Al$_2$NP (space group P3m1), (11$\bar{2}$0)-oriented surface, slab thickness = 10.5 Å; PBEsol; computed lowest direct band-gap energy E$_{dir}$: 0.906 eV
alpha-cristobalite SiO$_2$, (001)-oriented surface, slab thickness = 5.3 Å; HSE06@PBE; computed lowest direct band-gap energy E$_{dir}$: 5.268 eV; vs experiment: bulk SiO2 (P42/mnm): optical gap 8.75 eV (single crystal, 290 K, optical absorption threshold)
tetragonal GeO$_2$, (110)-oriented surface, slab thickness = 6.3 Å; PBEsol; computed lowest direct band-gap energy E$_{dir}$: 1.887 eV; vs experiment: bulk GeO2 (rutile, P42/mnm): optical gap 5.35 eV (direct-allowed transition)
RbBSe$_3$ (space group P2$_1$/c); HSE06@PBE; computed lowest direct band-gap energy E$_{dir}$: 2.652 eV
AlTaO$_4$ (space group C2/c), (010)-oriented surface, slab thickness = 15.0 Å; PBE; computed lowest direct band-gap energy E$_{dir}$: 3.154 eV
C (space group R$\bar{3}$), (10$\bar{1}$1)-oriented surface, H-terminated 4.0 Å slab; HSE06@PBE; computed lowest direct band-gap energy E$_{dir}$: 5.276 eV; vs experiment: bulk C (diamond, Fd-3m): smallest direct gap 7.0 eV (approximate, optical spectrum threshold)
GaN, (110)-cut slab, ≈8 Å thick, Ga → Al substitution at the outermost Ga sites; WC; computed lowest direct band-gap energy E$_{dir}$: 2.083 eV
LaAuO$_2$ (space group R$\bar{3}$m), (11$\bar{2}$0)-oriented surface, slab thickness = 7.8 Å; HSE03; computed lowest direct band-gap energy E$_{dir}$: 3.445 eV
BiSbSTe$_2$ (space group R3m); LDA; computed lowest direct band-gap energy E$_{dir}$: 0.356 eV
Bi$_3$SbSe$_2$Te$_4$ (space group Pm); GLLB-SC; computed lowest direct band-gap energy E$_{dir}$: 0.398 eV
HfSiO4 (space group Cmmm), (010) surface, 9.8 Å film; HSE06@PBE; computed lowest direct band-gap energy E$_{dir}$: 3.046 eV
GaAlO$_3$ (space group Cc), (010)-oriented surface, slab thickness = 5.6 Å; HSE06@PBE; computed lowest direct band-gap energy E$_{dir}$: 4.943 eV; vs experiment: GaAlO3 (alloy, R-3c): band gap 6.45 eV (film, XPS energy-loss onset)